DFT results

DFT (PBE) gives B-Nb₂O₅ an effective mass of electrons of 1.20 m_e. Measurements on Nb2O5 (α) find an electron mass of 4 m_e (oxygen-deficient, n-type, Seebeck effect).
DFT (PBE) predicts that marcasite FeS₂ (#58) ((001)-plane biaxial strain: +3%, cell clamped out of plane) has an effective mass of electrons of 1.51 m_e.
DFT (PBEsol) gives Ba₃ZrTi₂O₉ (#99) (5 GPa) an effective mass of electrons of 0.62 m_e.
DFT (PBEsol) predicts that ordered Mg₀.₅Zn₀.₅Al₂O₄ (#216) ((111) in-plane biaxial strain of +0.75%) has an effective mass of electrons of 0.35 m_e.
DFT (PBE) predicts that Sr2ZrTiO6 (Amm2) (on the lattice of Ba2ZrTiO6) has an effective mass of electrons of 0.97 m_e.
r2SCAN meta-GGA gives Cs₂SnBr₃I₃ (#160) ((11-20) in-plane biaxial strain of -1%) an effective mass of electrons of 0.31 m_e.
PBEsol+U predicts that MgTiO₃ (#160) has an effective mass of electrons of 0.43 m_e.
DFT-LDA gives SrTiO₃ (#74) ((001) in-plane biaxial strain of -1.6%) an effective mass of electrons of 0.56 m_e. Experimentally, SrTiO3 (Pm-3m) has an electron mass of 1.5 mₑ (a cyclotron mass, at a low temperature, by quantum oscillations, on electron-doped single crystals).
DFT (PBEsol) gives InTaO₄ (#65) an effective mass of electrons of 0.63 m_e.
r2SCAN meta-GGA predicts that Sr3HfZrO7 (I4mm) has an effective mass of electrons of 0.54 m_e.
DFT-LDA predicts that ordered Ga₀.₅Al₁.₅S₃ (#8) has an effective mass of electrons of 0.44 m_e.
optB88-vdW gives CsKHCl (#99) (-1.2% strain applied along the [001] axis) an effective mass of electrons of 0.83 m_e.
DFT (PBE) gives LuYAl₂O₆ (#155) ((0001) in-plane biaxial strain of +2%) (remark: doubtful) an effective mass of electrons of 0.55 m_e.
GLLB-SC gives ordered In₀.₁₂₅Ga₀.₆₂₅Al₀.₂₅N (#119) ((001) in-plane biaxial strain of -0.5%) an effective mass of electrons of 0.21 m_e.
DFT (PBE) gives In₂TeO (#46) an effective mass of electrons of 0.37 m_e.
revPBE predicts that ordered Mg₀.₅Zn₀.₅O (#156) ((0001) in-plane biaxial strain of +1%) has an effective mass of electrons of 0.25 m_e.